DFT results

compound  symmetry  case  functional  remark  result  observed
InAlN$_2$  R$\bar{3}$m  -  vdW-DF2  -  E$_{form}$ -0.41 eV/atom  -
AlScN$_2$  P$\bar{4}$m2  biaxially strained by -0.8% in the (001) plane  DFT (PBEsol)  -  V/N 12.2 Å3/atom  -
AlMoNbC  P$\bar{6}$m2  -  SevenNet-0 (machine-learned potential)  -  E$_{form}$ -0.40 eV/atom  -
SiGe  P-3m1  +3% biaxial strain in the (0001) plane  DFT (PBEsol)  -  Debye temperature from elastic constants 423.2 K  -
zinc-blende GaAs  F-43m  -1.5% biaxial strain in the (111) plane  DFT (PBEsol)  -  lattice constant a 5.619 Å; volumetric mass density 5.416 g cm⁻³; average distance from each atom to its closest neighbor 2.428 Å; shortest Ga nearest-neighbour distance 2.428 Å; longest Ga bond length in the first coordination shell 2.448 Å; strain perpendicular to the (111) plane 0.651 %  unstrained GaAs (cubic zinc blende, F-43m): a = 5.653 Å (XRD peak at bulk reference position); unstrained GaAs (zincblende, F-43m): density = 5.317 g/cm³ (300 K)
SiPt  Pmma  -  DFT (PBEsol)  -  V/N 14.3 Å3/atom  SiPt (Pnma): volume = 14.95 Å³/atom (diffraction)
tetragonal BaO2  I4/mmm  +1.5% shear strain between [110] and [001]  r2SCAN meta-GGA  doubtful  shortest Ba nearest-neighbour distance 2.684 Å  -
Ti$_3$W$_5$  R32  -  EAM (force field)  -  lowest q = 0 optical phonon frequency ν$_{opt}$ (minus sign if imaginary) 94.53 1/cm  -
SnMgO$_2$  P$\bar{4}$m2  at the lattice parameters of MgZnO$_2$  DFT (PBEsol)  -  theoretical E$_g$ 0.00 eV  -
TaSiC$_2$  R3m  -  DFT (PBEsol)  -  V/N 12.1 Å3/atom  -
fluorite CdF2  Fm-3m  +2.4% biaxial strain in the (001) plane  HSE06@PBE  -  theoretical E$_g$ 4.93 eV  unstrained CdF2 (Fm-3m): band gap = 8.0 eV (approximate value)
T2-Al$_2$MgC$_2$  -  at 2 gigapascals  DFT (PBEsol)  -  hole eff. mass (directional harmonic avg.) 0.610 m0  -
Ti2AlN  P63/mmc  -  PW91  -  density of states within about 0.2 eV of the Fermi energy 0.468 states/eV per atom  -
MoTiN  I4$_1$md  -  optB88-vdW  -  density of states within about 0.2 eV of the Fermi energy 0.848 states/eV per atom  -
B1 niobium carbide  -  biaxially strained by +2% in the (001) plane  r2SCAN meta-GGA  -  V/N 11.6 Å3/atom  unstrained NbC (Fm-3m): volume = 11.16 Å³/atom (diffraction)
WZrC$_2$  P$\bar{6}$m2  -  DFT (PBEsol)  -  Debye temperature from elastic constants 560.6 K  -